Simulation summary

Within vdW-DF, Mg2O3Zn (P2_1/m) is found to have a formation energy of -2.51 eV atom⁻¹.
Within r2SCAN meta-GGA, AgCl2Cs2F4In (I4/mmm) (remark: doubtful: the cell and its end members may not have kept one structure) is found to have a mixing energy relative to Cs2AgInCl6 and Cs2AgInF6 in the Fm-3m structure of 51.85 meV per atom.
Within vdW-DF-C09, ordered Ge0.1Si0.9 (R3m) is found to have a computed widest band gap in the vicinity of the Fermi level of 0.478 eV and a computed gap between the highest occupied and lowest unoccupied levels of 0.478 eV.
Within DFT (PBEsol), substitutional Hg on the B site in kotoite (B2Mg3O6) (25% Hg doping) is found to have a cell parameter a of 4.663 angstrom, a lattice parameter b of 5.672 angstrom, a length of lattice vector c of 8.591 angstrom, a mean dopant-site bond length (CN = 3) of 2.072 angstrom and a relative variation of the volume per atom of 10.31 %.
A sheet of W2S3Se (Cm) (2 layers) was studied in PBE+D3(BJ) (remark: doubtful), where its electron affinity equals 3.73 eV.
The (110) surface of NiRu (P4/mmm) (10.9 Å film) was studied in r2SCAN meta-GGA, where its electron work function equals 4.89 eV.
Within r2SCAN meta-GGA, the (11-20) surface of β-MoSi2 (P6222) (3.8 Å film) is found to have an E_surf of 2.25 J m-2.
AlC2V (P3m1) (ε_biaxial = +2%, strain plane (0001) in the ordered-cell basis) was studied in DFT (PBEsol), where its cell parameter a equals 3.465 angstrom and its length of lattice vector c equals 8.273 angstrom.
The (100) surface of ScNbB2 (Pmn21) (4.7 Å film) was studied in DFT (PBE), where its average DOS within approximately ±0.2 eV of the Fermi level equals 0.531 states/eV per atom.
In experiments on Rb2S3 (Cmc21), the volume is 30.28 Å³/atom (diffraction). Rb2S3 (Cmc2_1) was studied in PET-OMAD-S (machine-learned potential), where its average volume per atom equals 29.2 Å3/atom.
Within vdW-DF-cx, substitutional Hf on the Zr site in ordered Zr0.25Ti0.75N (Pm-3m) (substituted fraction x = 1/4) is found to have an average DOS within approximately ±0.4 eV of the Fermi level of 0.420 states/eV per atom.
The (101) facet of As2EuFe2 (I4/mmm) (d_slab = 11.0 Å) was studied in DFT (PBEsol), where its mean NN distance equals 2.415 angstrom, its slab thickness between the outermost nuclei equals 10.20 angstrom and its minimum atomic pair distance r_min equals 2.253 angstrom.
Within r2SCAN meta-GGA, substitutional Zn on the Al site (next to 3 Al, 3 Cu, 3 Ni and 1 Pt) in Al3CuNiPt (R3m) (substituted fraction x = 1/12) is found to have a substitution energy of 0.70 eV.
The (110) facet of Heusler AlRu2Ti (d_slab = 8.5 Å) was studied in DFT (PBEsol), where its electron work function equals 4.70 eV.
Within DFT (PBEsol), Ti substituting for In in Ba3In2O5F2 (I4/mmm) (1 in 4) is found to have a substitution energy of -3.60 eV.
The (001) facet of BCo (Pnma) (d_slab = 3.9 Å) was studied in DFT (PBEsol) (remark: doubtful), where its N(E_F) equals 0.918 states/eV per atom.